Calculated properties

LuCoMnO4 in R3m (-4.5% biaxial strain in the (0001) plane) was studied in PBE (remark: doubtful), where its energy difference ΔE with respect to the unstrained lattice equals 39.99 meV/atom.
Within PBEsol, W3MoO12 in Cm (+1.2% uniaxial strain along [100]) (remark: doubtful) is found to have a conduction-band effective mass of 0.40 m_0.
Within LDA, zinc-blende TiC in F-43m is found to have a V/N of 13 Å3/atom. Experiment gives TiC (Fm-3m) a volume of 10.13 Å³/atom (diffraction).
Within PBEsol, In2Ga3YN6 in P3m1 (+1.5% biaxial strain in the (0001) plane) is found to have an energy difference ΔE with respect to the unstrained lattice of 4.714 meV/atom and a ⟨σ∥⟩ (tension positive) of 3.698 GPa.
Within PBE, trigonal CoZnO2 in P3m1 (spin polarization neglected) is found to have a V/N of 11 Å3/atom.
orthorhombic InBNSb in Pmm2 was studied in rev-vdW-DF2, where its average DOS within approximately ±0.2 eV of the Fermi level equals 0.336 states/eV per atom.
Within r2SCAN+D3(BJ), trigonal Hf2ZrSe4Te2 in P3m1 (+2% biaxial strain in (0001), no Poisson relaxation) is found to have a ⟨dNN⟩ of 2.758 angstrom, a shortest Te–neighbor distance in the first coordination shell of 2.864 angstrom and a maximum first-shell Te–neighbour separation r_max of 2.865 angstrom.
Within GFN1-xTB (tight binding), hcp copper in P6_3/mmc (under uniaxial strain of +3% in the [11-20] direction) is found to have a lowest zone-centre optic mode frequency (negative when imaginary) of 64.80 cm^-1.